When a (110)-oriented tetragonal CoCuPt2 surface (P4/mmm, #123) (5.7 Å slab) is calculated with DFT-r2SCAN, the density of states N(E) averaged over approximately EF ± 0.2 eV is 0.675 states/eV per atom, the spin polarisation near the Fermi level is -44.60 % and the max. atomic spin moment ms is 2.319 μB. When trigonal CrI3 (P-31m, #162) is calculated with rVV10, the max. atomic spin moment ms is 3.015 μB. Measurements on CrI3 (R-3) find an ordered moment of 3 μB (for Cr, 4 K, neutron powder diffraction). We ran DFT-r2SCAN on orthorhombic Al4NP2Sb (Pmm2, #25) and found that its density of states N(E) averaged over approximately EF ± 0.4 eV is 0.082 states/eV per atom. We ran DFT-r2SCAN on a (11-20)-oriented rhombohedral Co2FeNi2 surface (R3m, #160) (3.7 Å slab) and found that its average nearest-neighbor distance ⟨dNN⟩ is 2.330 Å, its separation of the film's two opposite outermost atomic planes is 2.397 Å and its shortest interatomic distance d_min is 2.221 Å.